Within MACE-MPA-0 (machine-learned potential), cubic ThPt₂ (Fd3̄m) is found to have a bulk modulus of 173 GPa.
Experimentally, LiOH (P4/nmm) has a formation enthalpy of -485 kJ/mol (298 K). rhombohedral LiOH (R3m) was studied in PBE+D3, where its formation energy equals -1.54 eV per atom.
In the lab, Si0.5Ge0.5 (alloy, amorphous) shows an optical gap of 1.45 eV (film, hydrogenated a-Si,Ge:H, about 50 at.% Ge, glow discharge, Tauc plot). Within GW (G₀W₀@PBE), 2H-SiGe is found to have a calculated band gap of 0.77 eV.
Within DFT-PBE, tetragonal GePbCSn (P4̄m2) is found to have a volume of 24.2 Å³ per atom.
hexagonal PtSb (P6₃/mmc) (wurtzite starting geometry) was studied in DFT-PBEsol, where its volume equals 24.3 Å³ per atom.
Within MACE-MPA-0 (machine-learned potential), trigonal TaSiC₂ (P3m1) ((0001) biaxial strain, ε = +1.5%) is found to have a volume of 12.5 Å³ per atom.
In the lab, unstrained Ta2O5 (Amm2) shows a band gap of 4.0 eV (powder, diffuse reflectance). Within GLLB-SC, orthorhombic Ta₂O₅ (Cmmm) (uniaxially strained by +0.8% along [100]) is found to have a calculated smallest direct gap of 4.989 eV.
Within WC, cubic KCdF3 (Pm-3m) is found to have an electron effective mass of 0.45 electron masses.
hexagonal LaY (P6̄m2) was studied in MACE-MPA-0 (machine-learned potential) (remark: without LO-TO splitting), where its highest zone-center phonon equals 69 cm⁻¹.
Within PBE+SOC, CsCl-type CsAu (Pm-3m) (remark: without LO-TO splitting) is found to have a highest zone-center phonon of 48 cm⁻¹.
In the lab, ZrSiO4 (I41/amd) shows an electronic permittivity of 3.84 (zircon, above 10^12 Hz), a refractive index of 1.923 (zircon, at 589 nm, approximate) and a size of the birefringence of 0.055 (zircon, single crystal, visible). Within DFT-PBEsol, tetragonal ZrSiO₄ (I4₁/amd) is found to have a lowest optical phonon at the zone centre (negative if imaginary) of 127.3 cm⁻¹, a mean electronic relative permittivity of 4.186, a long-wavelength refractive index (mean over directions) of 2.046 and a birefringence (extraordinary less ordinary index) of 0.054.
Measurements on Ag2S (P21/c) find a volume of 17.97 Å³/atom (diffraction). cubic Ag₂S (Pn3̄m) was studied in WC, where its volume equals 25.4 Å³ per atom.
Within Stillinger-Weber (force field), tetragonal Hg₅SSe₄ (I4̄m2) is found to have a shear modulus (Hill average) of 19.72 GPa, a Young's modulus (Hill average) of 52.80 GPa, an elastic constant C11 of 83.42 GPa, an elastic constant C12 of 35.64 GPa, an elastic constant C13 of 44.63 GPa and an elastic constant C33 of 74.17 GPa.
CdI2-type MnI₂ (at 2 gigapascals) was studied in DFT (LDA) (remark: not the ground state), where its volume equals 29.0 Å³ per atom.
Within LAK, monoclinic SnSi₂Ge₃ (Cm) (Cm-ordered) is found to have an electron effective mass of 0.08 electron masses.
rhombohedral TaNbC₂ (R3̄m) ((0001) biaxial strain, ε = +2.4%) was studied in DFT-PBEsol, where its strain normal to the (0001) plane equals -1.755 %.
monoclinic W₃Mo (P2/m) ((100) biaxial strain, ε = -2.4%) was studied in DFT-PBE, where its longest distance from W to its first shell of neighbours equals 2.817 Å and its strain normal to the (100) plane equals 2.172 %.
orthorhombic CoPt₂Ni (Pmmm) ((001) biaxial strain, ε = -3%) was studied in SevenNet-l3i5 (machine-learned potential), where its volume equals 13.0 Å³ per atom.
MnFePt2Ni4 (C2/m) (+2.25% uniaxial strain along [001]) was studied in DFT-PBE, where its lattice constant a equals 8.976 Å, its lattice constant b equals 5.314 Å, its lattice constant c equals 5.331 Å, its density equals 11.94 g/cm³, its mean distance to the nearest neighbour equals 2.608 Å and its shortest distance from Fe to its first shell of neighbours equals 2.608 Å.
Within DFT-PBEsol, tetragonal PtPb₃Se₃Te (P4/mmm) is found to have a volume of 26.1 Å³ per atom.
cubic YHg (Pm3̄m) ((001) biaxial strain, ε = +1%) was studied in vdW-DF-cx, where its density of states within about 0.2 eV of the Fermi level equals 1.163 states/eV per atom, its mean Fermi velocity equals 3.096 10⁵ m/s, its energy relative to the unstrained cell equals 1.301 meV/atom and its mean in-plane stress, positive in tension equals 0.810 GPa.
Within PBE0, Ta2NbSbO10 (Pmm2) is found to have a calculated band gap of 3.26 eV.
rhombohedral Sn₄GeSeTe₄ (R3m) was studied in rSCAN, where its calculated band gap equals 0.18 eV.
Experiment gives GeO2 (rutile, P42/mnm) at ambient pressure a band gap of 4.6 eV (single crystal, spectroscopic ellipsometry). tetragonal GeO₂ (P4₁2₁2) (at 6 gigapascals) was studied in DFT (LDA), where its calculated band gap equals 3.30 eV.
A free-standing 2D crystal of WMoSe₄ (uniaxial ΔL/L_0 = +1.5% along the in-plane direction orthogonal to a shortest lattice vector) was studied in PET-MAD-S 1.6 (machine-learned potential) (remark: without LO-TO splitting), where its highest zone-center phonon equals 338 cm⁻¹.
rhombohedral Ca₃RhCrO₆ (R3̄c) was studied in PBE+U, where its volume equals 12.1 Å³ per atom.
rhombohedral Zr₂Ti₃N₅ (R3̄m) ((0001) biaxial strain, ε = -3%) was studied in DFT-PBEsol, where its volume equals 10.0 Å³ per atom.
Within DFT-PBEsol, rhombohedral ScGa₂AlO₆ (R3) is found to have an electron effective mass of 0.36 electron masses.
Within DFT-PBEsol, tetragonal EuVO₂S (P4/mmm) is found to have a volume of 13.8 Å³ per atom.
Within DFT-PBE, orthorhombic La₂Fe₂Cd (Pbam) is found to have a magnetic moment of 0.64 μB per atom.
Within PBE+U, orthorhombic Ag₂Co₂Ge₂O₇ (Ama2) is found to have a volume of 14.2 Å³ per atom.
Within DFT-r2SCAN, orthorhombic SnMoO₅ (Amm2) (remark: doubtful: it includes the strain energy of another functional's geometry) is found to have a formation energy of -1.78 eV per atom.